Computed values

orthorhombic MgSiN$_2$, at 2 gigapascals by HSE06 => theoretical smallest direct gap 6.151 eV, median energy of the optical transitions 11.05 eV; vs measured: MgSiN2 (Pna21): smallest direct gap 6.35 eV (film, optical transmittance)
C$_5$H$_4$N$_2$O$_3$Se$_2$ (P-1) by optB88-vdW => theoretical smallest direct gap 2.389 eV
beta-CsPbBr$_3$, uniaxial [100] strain of -3%, laterally clamped by r²SCANh => theoretical smallest direct gap 2.613 eV
Cs$_2$AuBi (Cmcm), +3% (001) biaxial strain, out-of-plane dimension fixed by HSE06 => theoretical smallest direct gap 1.140 eV, energy relative to the unstrained cell 7.072 meV/atom, mean in-plane stress, positive in tension 0.760 GPa
CaHfSiO5 (C2/c) by LDA => theoretical smallest direct gap 4.800 eV
Ga$_4$Al$_2$N$_5$P (Cm) by HSE06 => theoretical smallest direct gap 1.041 eV
BeCd$_3$S$_4$ (I-42m), uniaxial [110] strain of +2%, laterally clamped by PBEsol0 => theoretical smallest direct gap 3.135 eV
BaLaAlO4 (Imma) by HSE06 => theoretical smallest direct gap 3.511 eV
Ag$_3$NbO$_4$ (I-42m) by B1WC => theoretical smallest direct gap 1.776 eV
HfZrSnS3Se3 (Cm, no. 8), in the HfZrTiS3Se3 lattice by HSE06+D3(BJ) => theoretical smallest direct gap 1.425 eV, median energy of the optical transitions 4.902 eV
Cd3HgZn4Se8 (R3m), at 6 GPa by vdW-DF2 (remark: doubtful: the gap is so narrow that the bands may be crossed or inverted) => theoretical smallest direct gap 0.127 eV
BeHg2ZnTe4 (R3m) by HSE06 => theoretical smallest direct gap 0.934 eV